Calculated properties

According to PET-MAD-S 1.6 (machine-learned potential), Cu3 K2 Rb1 Sb2 (space group R-3m, rhombohedral) has a volume of 29 Å³/atom.

In the lab, unstrained Al2 O4 Sr1 (P21) shows a volume of 13.71 Å³/atom (diffraction). According to PET-OMat-S (machine-learned potential), Al2 O4 Sr1 (space group P21, monoclinic) (biaxially strained by -0.5% in the (010) plane) has a volume of 14 Å³/atom.

According to PBEsol, Ag2 Be1 F4 (space group I-42m, tetragonal) has a volume of 14 Å³/atom.

According to r2SCAN, LaZrNO2 (space group I212121) has a volume of 14 Å³/atom.

According to HSE06+D3, Bi1 Br4 Te2 (space group P-1, triclinic) has a volume of 38 Å³/atom.

According to PBEsol, Fe2 Ge2 Yb1 (space group I4/mmm, tetragonal) (nonmagnetic calculation) has a volume of 15 Å³/atom.

At the PET-OMat-S (machine-learned potential) level, MnPd2Ni (space group P4/mmm) (remark: not the ground state) shows a volume of 14 Å³/atom.

At the PBEsol level, As2 Bi3 Ga3 In2 (space group Imm2, orthorhombic) shows a volume of 30 Å³/atom.